Calculated properties

TaW3S7Te (P3m1) was studied in r2SCAN+D3(BJ), where its volume equals 19.1 Å³/atom.

As measured, unstrained AuTi (Pm-3m) has a volume of 17.23 Å³/atom (diffraction). α-AuTi (under uniaxial strain of +0.8% in the [001] direction) was studied in CHGNet 0.3.0 (machine-learned potential) (remark: doubtful: it relaxed to a cell whose proportions differ from the given one's by over 8%), where its volume equals 17.3 Å³/atom.

Cu4Zn5 (I4/mmm) ((001) plane strained biaxially by -1%) was studied in DFT (r2SCAN), where its volume equals 12.6 Å³/atom.

Within BEEF-vdW, InLu2NSc (P4/mmm) is found to have a volume of 19.9 Å³/atom.

Within DFT (PBEsol), Hf2O5Ti (Cmc21) (external pressure of 6 GPa) (remark: doubtful: it relaxed to a cell whose proportions differ from the given one's by over 8%) is found to have a volume of 12.4 Å³/atom.

C3Ge4NbSi6 (R3m) was studied in GFN1-xTB (tight binding), where its volume equals 17.5 Å³/atom.

Within rev-vdW-DF2, As8Te3 (R-3m) ((0001) plane strained biaxially by -1.5%) is found to have a volume of 24.2 Å³/atom.

MgLa4Ag2Zn (R-3m) was studied in hybrid DFT (HSE06), where its volume equals 28.9 Å³/atom.